First-principles data

According to BLYP, KLi2P [R3m] (remark: doubtful) has a hole mass (harmonic mean over directions) of 0.621 m_e.
At the PET-OMat-S (machine-learned potential) level, tetragonal Ba1 Sb1 Sc1 [P4/nmm] shows an elastic constant C44 of 13.23 GPa, a Poisson's ratio (Hill average) of 0.265, a longitudinal speed of sound in a polycrystal of 3.027 km/s, a transverse speed of sound in a polycrystal of 1.712 km/s and an elastic Debye temperature of 175.4 K.
According to PBEsol, B1 InN (remark: without LO-TO splitting) has a highest zone-center phonon frequency of 273 cm-1. Measurements on InN (F-43m) find a highest zone-centre phonon of 457 cm⁻¹ (film, Raman scattering).
According to RPA@r2SCAN, orthorhombic C2 Cr2 N1 Nb1 [Amm2] (remark: doubtful: it includes the strain energy of another functional's geometry) has a formation energy of -0.3 eV/atom.
At the r²SCAN level, tetragonal Ba4 Ge3 O10 [I4/mmm] (remark: doubtful) shows a hole mass (harmonic mean over directions) of 1.388 m_e.
According to HISS+SOC, tetragonal Cs1 F6 K1 Lu1 Na1 [I-4] (remark: doubtful: the cell and its end members may not have kept one structure) has an energy of mixing from K2NaLuF6 and Cs2NaLuF6 in the I4/m structure of 9.708 meV/atom.
At the GFN1-xTB (tight binding) level, tetragonal As2 Ga4 N1 P1 [P-42m] (remark: without LO-TO splitting) shows a highest zone-center phonon frequency of 323 cm-1.
At the optB86b-vdW level, PtPN [P213] (remark: doubtful: it includes the strain energy of another functional's geometry) shows a formation energy of -0.4 eV/atom.
At the PBEsol level, alpha-GeTe (+5.4% shear deformation between [11-20] and [1-100]) (remark: without LO-TO splitting) shows a highest zone-center phonon frequency of 124 cm-1. Experimentally, unstrained GeTe (rhombohedral ferroelectric, R3m) has a highest zone-centre phonon of 127 cm⁻¹ (Raman scattering).
At the GAM level, rhombohedral La1 Mg2 Se6 Ta1 [R-3] shows a formation energy of -0.7 eV/atom.
According to PBEsol, monoclinic Ag1 Ca1 Se4 Sr1 Y1 [P2/m] (remark: doubtful) has a mean electronic relative permittivity of 7.308 and a long-wavelength refractive index (mean over directions) of 2.703.
According to HSE06, orthorhombic Ga1 La1 O1 S2 [Pbcm] has a formation energy of -2.1 eV/atom.
According to OFR2, orthorhombic Al1 B1 Y1 [Cmcm] has a volume of 17 Å³/atom.
At the r²SCAN level, orthorhombic Al1 As4 In4 P1 [Imm2] (uniaxial strain ε = +2% along [100]) shows an energy relative to the unstrained cell of 2.829 meV/atom and a uniaxial stress, positive in tension of 1.684 GPa.
According to PBEsol, ZnMn3Te4 [R3m] (remark: not the ground state) has a formation energy of 0.0 eV/atom.
According to PET-OMat-S (machine-learned potential), hexagonal Sc1 Zr3 [P-6m2] has a formation energy of 0.0 eV/atom.